DFT results

Calculations on RuSi2 (space group P6/mmm) with DFT-PBEsol yield a DOS within ~0.2 eV of EF of 0.561 states/eV per atom and an E − E_fluorite of 469.0 meV per atom.
Calculations on L12 trinickel aluminide with EAM (force field) yield a mean atomic volume of 12.1 Å3/atom.
With DFT-PBEsol, we obtain for Ru₂HfY (space group P4/mmm, no. 123) a calculated band gap of 0.00 eV.
With SevenNet-l3i5 (machine-learned potential), we obtain for AuCoFe₂ (space group P4/mmm, no. 123) (-4.5% biaxial strain in the (110) plane) (remark: doubtful: it relaxed to a cell whose proportions differ from the given one's by over 8%) a mean atomic volume of 12.9 Å3/atom.
Calculations on AlAg₂Co₂As (space group P3m1, no. 156) (+1.5% uniaxial strain along [0001]) with optB86b-vdW yield a DOS within ~0.2 eV of EF of 0.716 states/eV per atom, a strain energy Es of 0.604 meV per atom and a uniaxial stress σ (positive in tension) of 0.862 GPa.
Calculations on NiCu₂Se₃ (space group P6̄m2, no. 187) with HSEsol yield a calculated band gap of 0.00 eV.
With SevenNet-l3i5 (machine-learned potential), we obtain for Sc₂Ge₂Te₅ (space group P3̄m1, no. 164) (remark: doubtful: it includes the strain energy of another functional's geometry) a ΔHf of -0.67 eV atom⁻¹.
Calculations on LiInO (space group P4/mmm, no. 123) with PET-OMAD-S (machine-learned potential) yield a wavenumber of the lowest-lying optical phonon at the Brillouin zone centre (negative if imaginary) of 139.4 cm⁻¹.
Calculations on a sheet of SnS2 (+0.75% biaxial strain in its plane) with HSE06@PBE yield a calculated smallest direct gap of 2.604 eV.
Calculations on TaSiC2 (space group P3m1) with DFT-r2SCAN yield a DOS within ~0.2 eV of EF of 0.181 states/eV per atom, a GH of 101.4 GPa, a Hill-averaged Young's modulus of 262.9 GPa, a single-crystal elastic constant C11 of 399.4 GPa, a single-crystal elastic constant C12 of 112.9 GPa and a single-crystal elastic constant C13 of 121.4 GPa.
Calculations on Ga₂Tl₂Se₃Te (space group P3m1, no. 156) with r2SCAN+rVV10 (remark: doubtful: it includes the strain energy of another functional's geometry) yield a ΔHf of -0.34 eV atom⁻¹.
With EAM (force field), we obtain for ReW (space group Cmmm, no. 65) a wavenumber of the lowest-lying optical phonon at the Brillouin zone centre (negative if imaginary) of 112.9 cm⁻¹.
Calculations on B2 AuMg (space group Pm-3m) with EAM (force field) yield a mean atomic volume of 19.1 Å3/atom. In the lab, AuMg (Pm-3m) shows a volume of 17.31 Å³/atom (diffraction).
With DFT-PBEsol, we obtain for Au₂MnBa (space group P4/mmm, no. 123) a mean atomic volume of 22.0 Å3/atom.
Calculations on Al₂CuRh₂ (space group P3m1, no. 156) with DFT-PBE (remark: doubtful: it includes the strain energy of another functional's geometry) yield a ΔHf of -0.49 eV atom⁻¹.
With DFT-PBE, we obtain for a sheet of CuFeCl4 a work function Φ of 6.33 eV.
Calculations on Ta₃Hf₂C₅ (space group R3̄m, no. 166) (-1% uniaxial strain along [1-100]) with PET-OMat-S (machine-learned potential) yield a strain energy Es of 1.584 meV per atom and a uniaxial stress σ (positive in tension) of -4.345 GPa.
Calculations on L10 silver antimony ditelluride with MACE-MPA-0 (machine-learned potential) yield a mean atomic volume of 28.9 Å3/atom. When AgSbTe2 (P4/mmm) is measured, the volume is 27.91 Å³/atom (293 K, diffraction).
Calculations on cubic barium dichloride with B3PW91 yield a calculated smallest direct gap of 7.478 eV.
Calculations on MgZnO2 (space group Pmmn) (+1% biaxial strain in the (010) plane) with PET-OMat-S (machine-learned potential) yield a mean atomic volume of 10.0 Å3/atom.
Calculations on WVN₂ (space group Pmn2₁, no. 31) (+1.5% biaxial strain in the (001) plane) with PET-OMat-S (machine-learned potential) yield a mean atomic volume of 11.6 Å3/atom.
With DFT-PBE, we obtain for Pb₃Ge₇C₂ (space group Cm, no. 8) (on the lattice of Sn3Ge7C2) a DOS within ~0.4 eV of EF of 0.289 states/eV per atom.
With SevenNet-0 (machine-learned potential), we obtain for MgGe2O5 (space group Cmcm) a wavenumber of the lowest-lying optical phonon at the Brillouin zone centre (negative if imaginary) of 113.5 cm⁻¹.
Calculations on WGe₃O₈ (space group C2, no. 5) with DFT (LDA) (remark: without LO-TO splitting) yield an ω_max(Γ) of 958 cm⁻¹.
Calculations on CsCl-type ZnAu with DFT-PBE (remark: doubtful) yield a mean magnitude of the group velocity on the Fermi surface of 14.89 10⁵ m/s.
Calculations on Bi2SeTe2 (space group R3m) with DFT-r2SCAN (remark: doubtful: it includes the strain energy of another functional's geometry) yield an energy difference ΔE with respect to the Cm phase of -67.98 meV per atom.
With PET-OMat-S (machine-learned potential), we obtain for a sheet of InGaS2 a mean in-plane stiffness (2D Young's modulus) of 54.54 N/m.
With DFT-r2SCAN, we obtain for Al₅CuCo (space group Cm, no. 8) a D_calc of 4.324 g cm⁻³, a nearest-neighbor distance averaged over all atoms of 2.508 Å, a unit-cell parameter a of 11.94 Å, a b-axis length of 2.696 Å, a lattice parameter c of 6.336 Å and an angle between the a and c axes of the conventional cell of 104.3 degrees.
Calculations on Cd3SeTe2 (space group Cm) with DFT-PBEsol yield a mean atomic volume of 32.1 Å3/atom.
Calculations on GeTaCSn (space group Pmm2) with DFT-PBEsol yield a ΔHf of 0.57 eV atom⁻¹.
With DFT-PBEsol, we obtain for TiNb₂HfSi₄ (space group R3m, no. 160) a ΔHf of -0.40 eV atom⁻¹.
With EAM (force field), we obtain for WTa7 (space group P2/m) a wavenumber of the lowest-lying optical phonon at the Brillouin zone centre (negative if imaginary) of 58.95 cm⁻¹.